Simulation summary

In the lab, Ge2Bi2Te5 (P-3m1) shows a formation enthalpy of -210 kJ/mol (powder, 298 K, EMF of concentration cells). When monoclinic Ge2Bi2Te5 in Cm is calculated with PET-MAD-S 1.6 (machine-learned potential), the formation energy is -0.11 eV/atom.
We ran DFT-r2SCAN on VFeBi in F-43m and found that its formation energy is 0.34 eV/atom.
We ran DFT-PBEsol on trigonal Mg3Se2Te in P3m1 and found that its formation energy is -1.07 eV/atom.
We ran DFT-PBEsol on Sc2V2NiCu in P4/mmm and found that its formation energy is 0.02 eV/atom.
When Mg3Au in P63/mmc is calculated with DFT-r2SCAN, the formation energy is -0.42 eV/atom.
When hexagonal SnWTe4 in P-6m2 is calculated with DFT-PBE (remark: doubtful: it includes the strain energy of another functional's geometry), the formation energy is 0.06 eV/atom.
We ran DFT-PBE on monoclinic MnBi2SnO6 in Cm and found that its formation energy is -1.28 eV/atom.
We ran PET-OMat-S+D3(BJ) (machine-learned potential) on In3P2As in Cc and found that its formation energy is -0.18 eV/atom.
As measured, GeTe (R3m) has a formation enthalpy of -0.169 eV/atom (298 K). When GeTe in Ibam is calculated with MACE-MPA-0 (machine-learned potential) (remark: doubtful: it includes the strain energy of another functional's geometry), the formation energy is 0.01 eV/atom.
We ran DFT-PBE on tetragonal Cu2MnPtS4 in I-42m (remark: doubtful) and found that its formation energy is -0.24 eV/atom.
We ran r²SCAN+D3(BJ) on tetragonal Ca4CI4 in I4/mmm and found that its formation energy is -1.28 eV/atom.
When monoclinic HfGeSiO6 in P2 is calculated with DFT-PBEsol (remark: doubtful: it includes the strain energy of another functional's geometry), the formation energy is -2.53 eV/atom.
We ran WC on L12 TaRh3 and found that its formation energy is -0.63 eV/atom.
We ran SevenNet-l3i5 (machine-learned potential) on trigonal Ta2VCN2 in P3m1 and found that its formation energy is -0.76 eV/atom.
We ran PBE+U on orthorhombic EuBe2Si2O7 in Pmn21 and found that its formation energy is -3.27 eV/atom.
When HfWO5 in Amm2 is calculated with DFT-PBEsol, the formation energy is -2.69 eV/atom.
We ran SevenNet-l3i5 (machine-learned potential) on trigonal Ta2WCo9 in P-3m1 and found that its formation energy is -0.22 eV/atom.
When tetragonal Fe2Co3Ni3 in P4mm is calculated with RPBE (remark: doubtful: it includes the strain energy of another functional's geometry), the formation energy is -0.01 eV/atom.
We ran DFT-PBEsol on orthorhombic Ca2SrTi3O9 in Amm2 and found that its formation energy is -3.25 eV/atom.
When trigonal Hf2ZrNbTe8 in P-3m1 is calculated with PBE+D3(BJ), the formation energy is -0.72 eV/atom.
When monoclinic Pt5Ni3Ge2Si6 in Pm is calculated with PET-OMat-S (machine-learned potential), the formation energy is -0.52 eV/atom.
We ran PW91 on trigonal ordered Sc0.5Ga0.5N in P3m1 and found that its formation energy is -1.24 eV/atom.
When orthorhombic Hf3Nb5N8 in Pmm2 is calculated with DFT (LDA) (remark: doubtful: it includes the strain energy of another functional's geometry), the formation energy is -1.79 eV/atom.
When trigonal La3Sc2InN6 in P3m1 is calculated with DFT-PBE, the formation energy is -1.10 eV/atom.
When Y2Se2HI in Pmm2 is calculated with DFT-PBEsol, the formation energy is -1.56 eV/atom.
We ran SevenNet-0 (machine-learned potential) on tetragonal HfSnSi2O8 in I-4m2 and found that its formation energy is -2.66 eV/atom.
When Mg5NdCr4 in P-3m1 is calculated with DFT-PBE, the formation energy is 0.52 eV/atom.
We ran SevenNet-l3i5 (machine-learned potential) on tetragonal ordered Mg0.5Zn0.5O in P-4m2 and found that its formation energy is -2.02 eV/atom.
We ran LAK on tetragonal barium iron tantalate in P4/mmm (remark: doubtful: it includes the strain energy of another functional's geometry) and found that its formation energy is -2.89 eV/atom.
When tetragonal Sr3Fe2O5Br2 in I4/mmm is calculated with PBE+D2 (remark: doubtful: it includes the strain energy of another functional's geometry), the formation energy is -2.24 eV/atom.
When monoclinic Ga2AlAs3 in Cm (ordered Cm structure with 50% unlike-atom pairs) is calculated with PET-OMat-S (machine-learned potential), the formation energy is -0.38 eV/atom.
When rhombohedral ordered AlP0.5As0.5 in R3m is calculated with DFT-r2SCAN (remark: doubtful: it includes the strain energy of another functional's geometry), the formation energy is -0.68 eV/atom.